DFT results

| formula | space group | system | observed | theory | remark | top zone-centre optical mode [1/cm] |
|---|---|---|---|---|---|---|
| B1 CdSe | - | -2.4% isotropic strain within the (110) plane | unstrained CdSe (wurtzite, P63mc): zone-centre TO phonon 21 meV (300 K, E1) | r2SCAN meta-GGA | without LO-TO splitting | 128 |
| ZrRhNiIn | F-43m | - | - | DFT (PBEsol) | without LO-TO splitting | 190 |
| hexagonal SiSn | P6_3mc, hexagonal | - | - | PET-OMat-S (machine-learned potential) | without LO-TO splitting | 336 |
| rhombohedral Al2As5B2In | R3m, rhombohedral | - | - | r2SCAN meta-GGA | without LO-TO splitting | 621 |
| cubic OZr | Fm-3m, cubic | with the lattice vectors of ZrC | - | DFT-LDA | without LO-TO splitting | 325 |
| tetragonal Mg2Te5Zn3 | I-4m2, tetragonal | - | - | r2SCAN meta-GGA | without LO-TO splitting | 304 |
| rhombohedral BaO3Sb | R-3, rhombohedral | - | BaO3Sb (breathing-distorted cubic perovskite, Fm-3m): highest zone-centre phonon 672 cm⁻¹ (powder, Raman scattering) | vdW-DF2 | without LO-TO splitting | 515 |
| cubic Cd3O4Sr | Pm-3m, cubic | with the lattice vectors of Cd3HgO4 | - | r2SCAN meta-GGA | without LO-TO splitting | 483 |
| orthorhombic MoTa8W3 | Immm, orthorhombic | under an applied pressure of 16 GPa | - | DFT (PBEsol) | without LO-TO splitting | 238 |
| orthorhombic C3Ti2V | Immm, orthorhombic | - | - | DFT (PBEsol) | without LO-TO splitting | 697 |
| orthorhombic CaCuLaNi | Amm2, orthorhombic | -1.5% [001] uniaxial strain | - | PET-OMAD-S (machine-learned potential) | doubtful: it relaxed to a cell whose proportions differ from the given one's by over 8%; without LO-TO splitting | 204 |
| monoclinic Br3Rh | C2/m, monoclinic | under an applied pressure of 2 GPa | - | PET-MAD-S 1.6+D3(BJ) (machine-learned potential) | without LO-TO splitting | 254 |
| GaMoO4F | P4/nmm | at 12 GPa | - | SevenNet-0 (machine-learned potential) | without LO-TO splitting | 995 |
| rhombohedral In2N | R-3m, rhombohedral | - | - | HSE06+D3(BJ) | without LO-TO splitting | 359 |
| Ge7Si | Cm | +4.5% shear strain between [100] and [010] | - | Tersoff (force field) | without LO-TO splitting | 425 |
| monoclinic As4BaGe4Sr | P2/m, monoclinic | with the lattice vectors of BaSrGe4P4 | - | rVV10 | without LO-TO splitting | 224 |
| zinc-blende CdS | F-43m, cubic | +2.4% [111] uniaxial strain | CdS (F-43m): highest zone-centre phonon 246 cm⁻¹ (film, 4.1 nm, 100 K, in situ resonant Raman) | r2SCAN meta-GGA | without LO-TO splitting | 224 |
| WN2 | P-6m2 | -2.4% biaxial strain in the (10-10) plane | - | r2SCAN meta-GGA | without LO-TO splitting | 1202 |
| trigonal CaGa2Li2Sc | P-3m1, trigonal | - | - | HSE06 hybrid DFT | without LO-TO splitting | 400 |
| orthorhombic Rh2W | Cmcm, orthorhombic | - | - | DFT (PBEsol) | without LO-TO splitting | 250 |
| zinc-blende CdTe | F-43m, cubic | - | highest zone-centre phonon 141 cm⁻¹ (Raman scattering) | Stillinger-Weber (force field) | without LO-TO splitting | 170 |
| monoclinic Cs3Cu2P2Rb | Pm, monoclinic | -3.6% isotropic strain within the (100) plane | - | r2SCAN meta-GGA | without LO-TO splitting | 342 |
| SrCu2F6 | P-31m | - | - | DFT (PBEsol) | without LO-TO splitting | 429 |
| orthorhombic AgAsCs2 | Cmcm, orthorhombic | - | - | PET-OMAD-S (machine-learned potential) | without LO-TO splitting | 217 |